Calculations on rhombohedral CaCu₃Pt₃O₈ (No. 146) with r2SCAN meta-GGA yield a net magnetic moment μ of 0.00 μB per atom. Calculations on hexagonal YAuO₂ (No. 194) with HSE06 hybrid DFT yield a minimum vertical separation between the two lowest conduction bands near the CBM (HSE06, up to 5 eV) of 0.34 eV. Calculations on rhombohedral HgSn₆As₁₈ (No. 166) with r2SCAN+rVV10 yield a density ρ of 5.91 g/cc, a decomposition energy ΔE_d (compound minus competing phases) of 46 meV/atom, a cohesive energy of 3.08 eV/atom and a density of states at the Fermi energy of 0.24 per eV per atom. Calculations on the (100) orthorhombic LuCoC₂ surface (No. 38) (non-spin-polarized) with r2SCAN meta-GGA yield a specific surface energy of 2.10 J m⁻². Calculations on orthorhombic NaCuZnIn₂Te₅ (No. 19) with r2SCAN meta-GGA yield a bulk modulus B_0 of 32 GPa. With r2SCAN meta-GGA, we obtain for the (0001) surface of Ti2P3 (P63/mmc) a specific surface energy of 1.00 J m⁻². Calculations on orthorhombic MgPH (No. 40) with HSE06 hybrid DFT yield a calculated E_g^dir of 3.13 eV, a density ρ of 1.77 g/cc and a decomposition energy ΔE_d (compound minus competing phases) of 43 meV/atom. With HSE06 hybrid DFT, we obtain for LaPaO4 (I41/amd) a calculated E_g^dir of 4.65 eV and a density ρ of 8.68 g/cc. Calculations on rhombohedral LiAgF₆ (No. 148) with r2SCAN+rVV10 yield a modulus of elasticity in shear of 21 GPa and a Young's modulus (Y) of 53 GPa. With r2SCAN meta-GGA, we obtain for Sr2CaIrO6 (P21/c) a maximum magnetic moment on an individual atom of 1.17 Bohr magnetons, a μ_0M_s of 0.00 T and an energy gain of the FM state over the most stable alternative spin configuration of -42 meV per magnetic atom. When it is measured, the ordered moment is 1.33 μB (for Ir, by neutron diffraction). Calculations on the (331) surface of Mn2WSi (Fm-3m) (no spin) with r2SCAN meta-GGA yield a specific surface energy of 3.41 J m⁻². With r2SCAN+U, we obtain for orthorhombic Bi₇CuNi₃AsO₂₄ (No. 67) a modulus of elasticity in shear of 70 GPa and a Young's modulus (Y) of 183 GPa.